DFT results

r²SCAN+U gives LTT La2CoO4 a bulk modulus of 131 GPa.

r2SCAN predicts that the (314) surface of Sr4Hg3Sb in I4/mmm has a work function of 2.74 eV.

band alignment (HSE06, as a correction to r²SCAN+rVV10) gives a (001) slab of Sr2CaZr3O9 in No. 123 (remark: a learned potential puts a cut that couldn't be used 0.48 J/m² lower; the crystal distorts in a learned potential) a margin for making hydrogen at pH 7 by HSE06 of 3.39 eV, a margin for making oxygen at pH 7 by HSE06 of 0.27 eV and a limiting margin for splitting neutral water by HSE06 at the most stable face of 0.27 eV.

r²SCAN+rVV10 gives Ag2SnTeS2 in No. 36 a magnetic moment of 0.00 μB/atom.

r²SCAN+rVV10 predicts that the (010) surface of HfTi3N2 in Amm2 has a surface energy of 2.61 J/m2.

r2SCAN predicts that TiMoS3 in P21/m has a magnetic moment of 0.00 μB/atom.

r²SCAN+rVV10 gives ordered ZnGe0.5Si0.5As2 in No. 82 a magnetic moment of 0.00 μB/atom.

r2SCAN gives SrTa2Sb2O9 in No. 42 a formation energy of -2.59 eV/atom.

GW (G0W0 from r²SCAN) predicts that tellurobismuthite (bismuth telluride) (start: r²SCAN) has a calculated band gap of 0.73 eV. In the lab, it shows a band gap of 0.15 eV (rhombohedral tetradymite, spectroscopy).

r2SCAN gives Be15TlGe16P32 in No. 81 a magnetic moment of 0.00 μB/atom.

HSE06+MBD-FI (on r²SCAN+rVV10's structures) gives Nb2NiSe4 in No. 164 (scheme: MBD-FI, parts: layers) an exfoliation energy in HSE06+MBD-FI of 25.4 meV/Å².

HSE06 predicts that Zn2HfO4 in No. 12 has a calculated least direct gap of 4.55 eV, a calculated band gap with spin-orbit coupling of 4.53 eV, a density of 6.86 g/cm³ and an energy above competing phases of 56 meV/atom.